We ran DFT (r2SCAN) on BiInTa2O8 (P-1, no. 2) and found that its V/N is 12.8 Å^3/atom.
We ran hybrid DFT (HSE06) on MgZn2Te3 (Cc, no. 9) and found that its calculated energy band gap is 2.51 eV.
We ran DFT (r2SCAN) on a (1 0 0)-oriented surface of spinel HgAl2S4 and found that its surface energy γ is 0.53 J m-2.
We ran DFT (r2SCAN) on Hf2CuGa3 (R-3m) and found that its ρ is 10.90 g/cm3, its formation energy with respect to competing phases is 40 meV per atom, its crystal binding energy relative to isolated atoms is 4.64 eV/atom and its DOS at the Fermi level is 0.51 per eV per atom.
We ran DFT (r2SCAN) on CsSmSiS4 (P2_12_12_1, no. 19) (remark: 4f moments left out) and found that its net magnetic moment μ is 0.00 Bohr magnetons per atom.
When Ca7CuV8O16 (C2/m, no. 12) is calculated with r2SCAN+U, the largest atomic magnetic moment is 2.18 μ_B, the net magnetization is 0.01 T, the absolute spin polarisation at the Fermi level is 2 % and the ferromagnetic stabilization energy relative to the lowest competing magnetic order is -110 meV per magnetic atom.
When a (0 1 0)-oriented surface of Pr(CN2)F (Cmcm, no. 63) (atoms: as cut) is calculated with r2SCAN+rVV10 (remark: 4f levels left out), the ionization potential (semilocal DFT) is 7.77 eV and the electron affinity E_ea calculated with a semilocal XC functional is 4.58 eV.
We ran hybrid DFT (HSE06) on YPS4 (I4_1/acd, no. 142) and found that its calculated energy band gap is 3.23 eV.
When a (1 0 -1)-oriented surface of SnC6P2H18Cl4 (P2_1/c, no. 14) is calculated with r2SCAN+rVV10, the surface energy γ is 0.13 J m-2.
We ran r2SCAN+D4 on Ge2SeS (Pmc2_1, no. 26) and found that its formation energy is -0.25 eV/atom.
We ran DFT (r2SCAN) on an interstitial C atom in IrB (P-6m2, no. 187) and found that its binding energy of a single interstitial C atom is -1.97 eV, its ΔV on adding one C atom is 10.1 Å3 and its change in total cell magnetisation on addition of one carbon atom is 0.00 μ_B.
When InGa3Se4 (P3m1, no. 156) is calculated with r2SCAN+rVV10, the formation energy is -0.66 eV/atom.
We ran G0W0@r2SCAN on Ag3PS4 (Pmn2_1, no. 31) (start: r²SCAN) and found that its minimum direct G0W0 band gap (r2SCAN starting point) is 2.44 eV and its r2SCAN-based G0W0 direct–fundamental gap difference is 0.03 eV. Measurements on Ag3PS4 (Pmn21) find a band gap of 2.43 eV (powder, diffuse reflectance).
We ran RPBE on a (11-20)-oriented surface of ZnPbBiAs (R3m, no. 160) and found that its E_vac − E_F is 4.08 eV.
We ran r2SCAN+rVV10 on a (1 0 0)-oriented surface of KAlO2 (I-42d, no. 122) and found that its surface energy γ is 1.49 J m-2.
When Zn8TeSe7 (F-43m) is calculated with derived from HSE06, and from the study of doping limits (r2SCAN, against HSE06's band edges), the energy difference between the n-type and p-type doping limits is 2.64 eV.
We ran DFT (r2SCAN) on an interstitial F atom in Cu7Si (Fm-3m, no. 225) (remark: sensitive to the k-mesh, with the framework broken) and found that its binding energy of a single interstitial F atom is 0.08 eV.
When Ba2Y2O5 (C2/m, no. 12) is calculated with G0W0@r2SCAN (with r2SCAN's spin-orbit coupling added), the calculated E_g^dir (G0W0+SOC) is 5.02 eV and the calculated difference between the direct and fundamental band gaps (G0W0+SOC) is 0.17 eV.
When a (0 1 0)-oriented surface of Ba5V5O14 (Cm, no. 8) is calculated with DFT (r2SCAN), the adsorption energy of the undissociated H2 molecule with the r²SCAN meta-GGA is -0.26 eV.
When Sr2(O2)F2 (C2/m) is calculated with hybrid DFT (HSE06), the calculated energy band gap is 5.38 eV.
When ZnSn(BO3)2 (R-3, no. 148) is calculated with r2SCAN+rVV10, the energy of the self-trapped electron level below the conduction band edge is 1.64 eV and the self-trapping energy E_ST for electrons is 0.18 eV.
When the (130) surface of Hf3AlN (Cmcm) is calculated with DFT (r2SCAN), the adsorption energy of the undissociated H2O molecule with the r²SCAN meta-GGA is -1.03 eV.
When KCaP (P4/nmm, no. 129) is calculated with DFT (r2SCAN), the bulk modulus B is 26 GPa.
When La2Bi2Ti3O12 (I4/mmm, no. 139) is calculated with DFT (r2SCAN), the net magnetic moment μ is 0.00 Bohr magnetons per atom.